Task: estimate the PW91 result for Fe2PtPd [P4/mmm] (spins ferromagnetic).
Answer: density of states N(E) averaged over approximately EF ± 0.4 eV 0.722 states/eV per atom, spin polarization near EF -43.75 % and largest atomic spin magnetic moment 2.907 Bohr magnetons

Q: What does HSE give for wurtzite AlAs [P63mc]?
A: The computed bandgap energy is 2.45 eV.
Experiment gives AlAs (F-43m) a band gap of 2.16 eV (approximate).

Task: estimate the r2SCAN+SOC result for tetragonal YInF6 [P4/mmm] (biaxially strained by -1.5% in the (110) plane).
Answer: ΔE vs. the undeformed cell 3.841 meV per atom and mean in-plane stress σ∥ (positive = tensile) -2.169 GPa

Q: What does PET-MAD-S 1.6 (machine-learned potential) give for monoclinic Li3Al2Bi2 [C2/m]?
A: The average volume per atom is 23.6 Å^3/atom.

Task: estimate the PBE0 result for zinc-blende CdS [F-43m] (biaxially strained by +1% in the (001) plane).
Answer: computed bandgap energy 2.42 eV
In the lab, unstrained CdS (sphalerite, F-43m) shows a band gap of 2.4 eV.

Task: estimate the r²SCAN result for tetragonal LaVO4.
Answer: computed bandgap energy 3.41 eV
When LaVO4 (monoclinic monazite, P21/c) is measured, the band gap is 3.4 eV (powder, 300 K, diffuse reflectance).

Task: estimate the GGA-PBEsol result for orthorhombic ordered CrP0.5As0.5 [Pmn2_1] (remark: doubtful: it includes the strain energy of another functional's geometry).
Answer: ΔEf -0.40 eV per atom

Q: What does r²SCAN give for α-GeTe (biaxially strained by +1.6% in the (11-20) plane)?
A: The lowest optical-branch frequency at the BZ center (negative for an imaginary mode) is 104.0 cm⁻¹.

Q: What does GGA-PBEsol give for Lu2CoAl8 [P4/mmm] (at 6 GPa)?
A: The volumetric strain is -5.388 %.

Task: estimate the GGA-PBEsol result for cubic TiN [Fm-3m] (at the lattice parameters of VN).
Answer: K0 443 GPa
In the lab, unstrained TiN (rock-salt, Fm-3m) shows a bulk modulus of 318 GPa.

Q: What does GGA-PBEsol give for tetragonal WAsO4 [I4_1/a]?
A: The density of states N(E) averaged over approximately EF ± 0.4 eV is 0.412 states/eV per atom.

Task: estimate the GGA-PBE result for monoclinic Al6N5Sb [Cm].
Answer: average volume per atom 13.1 Å^3/atom